r2SCAN+rVV10 run on Nb2MoO7 [P21/c] finished: net magnetic moment = 0.00 μB/atom
r²SCAN run on BaCrMoTe4 [P-1] finished: density = 5.94 g/cm³, energy above competing phases = 81 meV/atom, cohesive energy = 3.69 eV/atom, states at Fermi level = 0.28 per eV per atom
r²SCAN run on MgPd2 [Pnma] finished: shear modulus = 44 GPa, Young's modulus = 119 GPa
r²SCAN run on Fe15Pd [Pm-3m] finished: formation energy = -0.02 eV/atom
r2SCAN+rVV10 run on Be3Bi2P4 [Pna21] finished: volume = 19.9 Å³/atom
r2SCAN+rVV10 run on Cr2PdRb2Se2Te2 [Fmm2] finished: volume = 29.2 Å³/atom
r²SCAN run on O4SrY2 [Cmcm], no spin finished: volume = 14.9 Å³/atom; vs experiment: O4SrY2 (Pnma): volume 14.58 Å³/atom (diffraction)
r2SCAN+rVV10 run on AsHgO3 [P-31m] finished: shear modulus = 24 GPa, Young's modulus = 66 GPa
r²SCAN run on Ag2CrSi [P4/nmm] finished: formation energy = -0.07 eV/atom
r²SCAN run on AgFNO3Rb [P-6m2] finished: net magnetic moment = 0.00 μB/atom
r²SCAN run on Co3Ga3Zn [P21/m] finished: density = 8.34 g/cm³, energy above competing phases = 14 meV/atom, cohesive energy = 3.61 eV/atom, states at Fermi level = 0.26 per eV per atom
r²SCAN run on MgNi3Pd4 [P4/mmm] finished: volume = 13.4 Å³/atom
r²SCAN run on Ga2O5Zn2 [P-1] finished: density = 6.17 g/cm³, energy above competing phases = 54 meV/atom, cohesive energy = 4.41 eV/atom
r2SCANh run on cubic BaO3Zr [Pm-3m] finished: theoretical band gap = 4.57 eV; vs experiment: band gap 5.3 eV (cubic perovskite)
r²SCAN run on CMnNb3 [P4/nmm] finished: volume = 14.7 Å³/atom
PBEsol run on Ti4MoNi3 [Cmcm] finished: density = 7.05 g/cm³, energy above competing phases = 33 meV/atom, states at Fermi level = 0.92 per eV per atom